Crystal; Symmetry; Case; observed; Method; Remark; Result
Co7Ga; Fm-3m; -; -; DFT (LDA); -; "density of states N(E) averaged over approximately EF ± 0.4 eV 1.561 states/eV per atom; spin polarization around the Fermi energy -49.15 %; maximum local spin moment 1.420 μB"
tetragonal YAgS2; P-421m, #113; (0 0 1) facet, 4.1 Å film; -; MS1; -; electron affinity (EA) 3.22 eV
KMgSbCl6; P312; (11-20) surface, 10.0 Å film; -; r2SCAN+D3(BJ); -; specific surface energy 0.26 J m-2
tetragonal TaWGeSi3; P4mm, #99; Zr_W, 1 in 4; -; WC; -; density of states N(E) averaged over approximately EF ± 0.4 eV 0.270 states/eV per atom
tetragonal Ni2CuAl; I-4m2, #119; (1 0 0) facet, 5.3 Å film; -; MGGAC; -; density of states N(E) averaged over approximately EF ± 0.2 eV 0.716 states/eV per atom
tetragonal PdCo2Ge2; P4/mbm, #127; -; -; DFT-PBEsol; -; formation energy per atom -0.29 eV/atom
TiAu2; I4/mmm; -; a = 3.43, c = 8.538 Å (diffraction); DFT-r2SCAN; -; "unit cell dimension a 3.434 Å; unit-cell parameter c 8.581 Å"
MgCu2SiS3Se; Cm; Br substituting for S (site 2 of 2), 1 in 12; -; DFT (LDA); doubtful: it includes the strain energy of another functional's geometry; substitutional energy 1.67 eV
rhombohedral Ag2RhCl6; R-3, #148; V_Rh^{0}, 36-atom cell, from the pure elements; -; MACE-MPA-0 (machine-learned potential); doubtful: it includes the strain energy of another functional's geometry; defect formation enthalpy ΔHf 3.10 eV
rhombohedral LiSbO3; R-3c, #167; (11-20) facet, 5.2 Å film; -; HISS; -; electron affinity (EA) 4.91 eV
ScOBr; -; V_O^{0} in a sheet, 24-atom cell; -; DFT-PBEsol; -; electron affinity (EA) 4.06 eV
corundum-type V2O3; R-3c, #167; -; ordered moment 1.2 μB (for V); DFT-HSE06; -; maximum local spin moment 1.666 μB
SrIrGaO6; P312; (11-20) surface, 10.3 Å film; -; DFT-r2SCAN; -; electron affinity (EA) 5.95 eV
tetragonal Cu2AgInTiSe4; P-42m, #111; -; -; rMS-RPBEl; -; harmonic mean of the directional hole effective masses 1.081 mₑ
cubic TaRhCuGa; F-43m, #216; Ga_Rh^{0}, 32-atom cell, from the pure elements; -; r2SCAN+D3(BJ)-ATM; doubtful; defect formation enthalpy ΔHf 2.93 eV
Y5Au4Al; P4/mmm; (101) surface, 13.9 Å film; -; DFT-PBEsol; -; density of states N(E) averaged over approximately EF ± 0.2 eV 0.766 states/eV per atom
monoclinic Pb2As3O6Br; P21/m, #11; S_Br, 1 in 4; -; PET-OMat-S (machine-learned potential); -; substitutional energy 2.22 eV
tetragonal Sr2AgCu3P4; P-4m2, #115; Ag_i^{0}, 30-atom cell; -; DFT-r2SCAN; -; density of states N(E) averaged over approximately EF ± 0.4 eV 0.309 states/eV per atom
rutile RuO2; -; (1 1 0) facet, 9.5 Å film; -; DFT-PBEsol; -; specific surface energy 1.36 J m-2
GeSi2; P63/mmc; neutral Ge vacancy, 36-atom cell, Si-rich; -; optB86b-vdW; doubtful: it includes the strain energy of another functional's geometry; defect formation enthalpy ΔHf 1.93 eV
rhombohedral Y2PtAl6Ge4; R-3m, #166; Zn_Ge (7-fold site), 1 in 16; -; r2SCAN+rVV10; doubtful; density of states N(E) averaged over approximately EF ± 0.4 eV 0.208 states/eV per atom
monoclinic SrPbHf2O6; Cm, #8; -; -; MGGAC; -; electron effective mass 0.61 mₑ
tetragonal ordered In0.5Ga0.5S; I4/mcm, #140; V_S^{0}, 32-atom cell, from the pure elements; -; DFT-r2SCAN; -; defect formation enthalpy ΔHf 2.51 eV
Rh3Ni2; I4/mmm; Au substituting for Rh (next to 4 Ni and 8 Rh), 1 in 15; -; DFT-HSE06; -; density of states N(E) averaged over approximately EF ± 0.4 eV 0.919 states/eV per atom
Zr3Pt2PdZn3; P-62m; (10-10) surface, 12.4 Å film; -; DFT-PBEsol; -; density of states N(E) averaged over approximately EF ± 0.2 eV 0.697 states/eV per atom
SrPd2ZnAl; I-4m2; (100) surface, 6.3 Å film; -; OFR2; doubtful: it includes the strain energy of another functional's geometry; specific surface energy 1.06 J m-2
orthorhombic Ag2H2F5; Immm, #71; (1 0 0) facet, 3.5 Å film; -; DFT-HSE06; -; calculated E_gap 0.00 eV
triclinic Sb12P2Se14Te7; P1, #1; middle pair; -; rVV10; -; E(pair) − E(isolated defects) 0.093 eV
tetragonal FeCo2Pt; I-4m2, #119; (1 0 0) facet, 7.2 Å film; -; HISS; doubtful; workfunction 4.35 eV
tetragonal SnTe3; P4/nmm, #129; (1 0 0) facet, 8.8 Å film; -; r2SCAN+SOC; doubtful; density of states N(E) averaged over approximately EF ± 0.2 eV 0.342 states/eV per atom
monoclinic Bi2TaNbO8; P2, #3; -; -; mBJ; -; calculated E_gap 2.93 eV
monoclinic MgGaAs; C2, #5; (1 0 0) facet, 11.1 Å film; -; DFT-r2SCAN; -; "average nearest-neighbor distance ⟨dNN⟩ 2.526 Å; separation of the film's two opposite outermost atomic planes 10.10 Å; smallest interatomic separation 2.421 Å"